Simulation summary

MgZn₂O₃ [I4̄m2], +2.4% (001) biaxial strain by PBEsol (remark: without LO-TO splitting) → maximum zone-center phonon frequency (no LO-TO splitting) 551 cm⁻¹
ZrAlN₂ [P3̄m1] by SevenNet-l3i5 (machine-learned potential) → lowest zone-centre optic mode frequency (negative when imaginary) -116.9 cm⁻¹
Hf₃S₂Se₂Te₂, two-dimensional structure, under an in-plane biaxial strain of +1% by r2SCAN (remark: doubtful: the gap is so narrow that the bands may be crossed or inverted) → calculated smallest direct gap 0.272 eV
BN [P6̄m2], shear strain of +1.5% between the [11̄00] and [0001] directions by GFN1-xTB (tight binding) → calculated band gap E_g 3.96 eV; vs lab value: unstrained BN (P-6m2): optical gap = 6.04 eV (deep-UV cryogenic micro-photoluminescence of the exciton)
C15 ScAl₂ [Fd3̄m], ε_[111] = +1.5%, uniaxial by PBEsol → electronic DOS in a window of about ±0.2 eV centered on the Fermi energy 0.608 states/eV per atom, strain energy 1.927 meV atom⁻¹, uniaxial tensile stress (negative in compression) 2.288 GPa
Cu₂AuIn₂ [P3m1] by PET-OMat-S (machine-learned potential) → volume 18.5 A^3/atom
Chevrel-phase LiMo₆Se₈ [R3̄] by vdW-DF-cx → volume 20.2 A^3/atom
AlBAs₂ [R3m] by r2SCAN+D3(BJ) → θ_D from elastic constants 490.0 K